1. CmBS3 (space group Pna21): HSE06 calculated band gap 3.26 eV
2. C4H20I8N2O4Sb2 (space group P21/c): HSE06 calculated band gap 2.60 eV
3. Rb3CeSm3S8 (space group R-3m): HSE06 (remark: 4f levels left out) calculated band gap 2.53 eV
4. Ni3Pt2 (space group Pm): HSE06 calculated band gap 0.00 eV
5. Rh3H8 (space group Pm-3m): r2SCAN calculated band gap 0.00 eV
6. SrTcH9 (space group P63/mmc): HSE06 calculated band gap 4.29 eV
7. CaCl2·6H2O (space group P321): HSE06 calculated band gap 6.45 eV
8. plutonium ditelluride (space group P4/nmm): HSE06 calculated band gap 0.00 eV
9. Y6RhO12 (space group R-3): HSE06 calculated band gap 1.41 eV
10. tetragonal double perovskite Sr2GaSbO6: HSE06 calculated band gap 3.24 eV; vs experiment: band gap = 3.83 eV (B-site ordered tetragonal double perovskite, powder, 300 K, diffuse reflectance)
11. trilithium hexafluorovanadate (space group Pna21): HSE06 calculated band gap 3.67 eV
12. Tl2In2SnCl6 (space group C2/m): HSE06 calculated band gap 2.61 eV